DFT results

1. rock-salt vanadium(II) oxide in Fm-3m: PBE+U calculated minimum direct band gap 2.31 eV
2. ZnB12O14(OH)10 in P21/c: HSE calculated minimum direct band gap 7.88 eV
3. cubic potassium zinc trifluoride: GGA-PBE calculated minimum direct band gap 5.22 eV
4. Ba2YInSe5 in Cmc21, on the r2SCAN+rVV10 structure: G₀W₀@r2SCAN calculated minimum direct band gap 2.56 eV [experiment: band gap = 2.31 eV (powder, diffuse reflectance)]
5. B2 caesium iodide: r2SCAN0 calculated minimum direct band gap 5.97 eV [experiment: band gap = 6.2 eV]
6. rock-salt NaCl in Fm-3m, on the r2SCAN structure: CAM-B3LYP calculated minimum direct band gap 9.51 eV [experiment: band gap = 8.6 eV (298 K)]
7. Mg2Si (dimagnesium silicide) in Fm-3m, structure from r2SCAN relaxation: DD-r2SCANH calculated minimum direct band gap 2.79 eV [experiment: smallest direct gap = 2.1 eV (fluorite, Γ15 to Γ1 transition, from optical spectra)]
8. Pb3Bi2S6 in Cmcm: PBE0 (remark: it relaxed far from the starting structure) calculated minimum direct band gap 1.80 eV
9. cubic rubidium hexabromotellurate(IV): PBE0 calculated minimum direct band gap 3.58 eV
10. rock-salt rubidium iodide in Fm-3m, based on the r²SCAN-rVV10 crystal structure: DD-RSH-CAM with spin-orbit coupling calculated minimum direct band gap 6.38 eV [experiment: band gap = 6.1 eV (rocksalt)]
11. RbSn2Br5 in I4/mcm, based on the r²SCAN-rVV10 crystal structure: QSGW with the vertex calculated minimum direct band gap 4.62 eV [experiment: optical gap = 3.2 eV (powder, optical spectroscopy)]
12. tetragonal barium molybdate(VI), structure from r2SCAN relaxation: DD-RSH-CAM with spin-orbit coupling calculated minimum direct band gap 7.44 eV [experiment: optical gap = 4.47 eV (scheelite, powder, ball-milled 30 min at 850 rpm, crystallite size 27 nm, UV-Vis absorption)]